Simulation summary

- trigonal Ga₆Cs₂Ge₃Te₁₄ (P3̄m1, #164): r2SCAN+rVV10 V/N 33.9 Å^3/atom [lab value: volume = 33.63 Å³/atom (293 K, diffraction)]
- monoclinic TeF₄ (C2/c, #15): r2SCAN+rVV10 V/N 15.8 Å^3/atom [lab value: TeF4 (P212121): volume = 16.07 Å³/atom (diffraction)]
- trigonal Sr₃P₂ (P3̄m1, #164): r2SCAN+rVV10 V/N 30.4 Å^3/atom
- tetragonal Al₇ZnLa₂ (P4mm, #99): r²SCAN V/N 20.8 Å^3/atom
- tetragonal Sn₃RhCa (I4mm, #107): r²SCAN V/N 24.9 Å^3/atom
- monoclinic C₆H₁₈I₆N₂Pb (P2₁/c, #14): r2SCAN+rVV10 V/N 15.8 Å^3/atom [lab value: volume = 16.12 Å³/atom (173 K, diffraction)]
- monoclinic GaAgSr (C2/m, #12): r²SCAN V/N 24.7 Å^3/atom
- Rb2Lu2(Te4O10)(TeO3)2 (P-1): r²SCAN V/N 18.5 Å^3/atom
- orthorhombic SnScAuSe₃ (Pnma, #62): r2SCAN+rVV10 V/N 24.6 Å^3/atom
- trigonal InBaCsCl₆ (P3̄1c, #163): r2SCAN+rVV10 V/N 36.3 Å^3/atom
- orthorhombic Rh₅Ru₃ (Pmm2, #25): r²SCAN V/N 13.6 Å^3/atom
- tetragonal SnAlPd₂ (P4/mmm, #123): r²SCAN V/N 16.4 Å^3/atom
- orthorhombic CrMgSi₂O₆ (Pbca, #61): r2SCAN+U V/N 10.8 Å^3/atom
- trigonal Sn₆RhBa₂ (P3̄m1, #164): r²SCAN V/N 28.4 Å^3/atom
- monoclinic InZnYTe₃ (P2₁/m, #11): r2SCAN+rVV10 V/N 32.2 Å^3/atom
- BaSr2Ga2Al3 (P63/mmc): r²SCAN V/N 26.2 Å^3/atom
- orthorhombic ordered Sr₀.₇₅Ca₀.₂₅ (Imm2, #44): r²SCAN V/N 53.2 Å^3/atom
- monoclinic Au₂Sr₂Ba (P2₁/m, #11): r²SCAN V/N 36.2 Å^3/atom
- monoclinic Tm₂NdRb₃Te₆ (C2/m, #12): r2SCAN+rVV10 V/N 36.8 Å^3/atom
- Y3Pt3Zn (Cmcm): r²SCAN V/N 21.2 Å^3/atom
- orthorhombic CeTe₂S (Cmcm, #63): r2SCAN+rVV10 V/N 28.1 Å^3/atom
- orthorhombic Rh₄La₅ (Pnma, #62): r²SCAN V/N 24.9 Å^3/atom
- Hf5ZnIn4 (P4/mmm): r²SCAN V/N 20.6 Å^3/atom
- tetragonal Sn₃Au₄MgLa₂ (P4̄m2, #115): r²SCAN V/N 23.9 Å^3/atom